D022 NbNi3 by HSE06 -> volume 12 Å³ per atom [experimental value: volume = 12.14 Å³/atom (diffraction)]
Pt3Ni2In (P4/mmm, tetragonal) by HSE06 (remark: doubtful) -> volume 15 Å³ per atom
CaZn2GeSi (I-4m2) by PBEsol -> density of states within about 0.2 eV of the Fermi level 0.170 states/eV per atom, Drude plasma energy (mean over directions) 5.505 eV, Drude plasma energy (in the basal plane) 6.609 eV, Drude plasma energy (along c) 1.888 eV, resistivity times mean free path, ρλ (mean over directions) 16.95 10⁻¹⁶ Ω m², resistivity times mean free path, ρλ (in the basal plane) 11.88 10⁻¹⁶ Ω m²
HfTaSi2 (P4/mmm, tetragonal) by PET-OMat-S (machine-learned potential) -> volume 16 Å³ per atom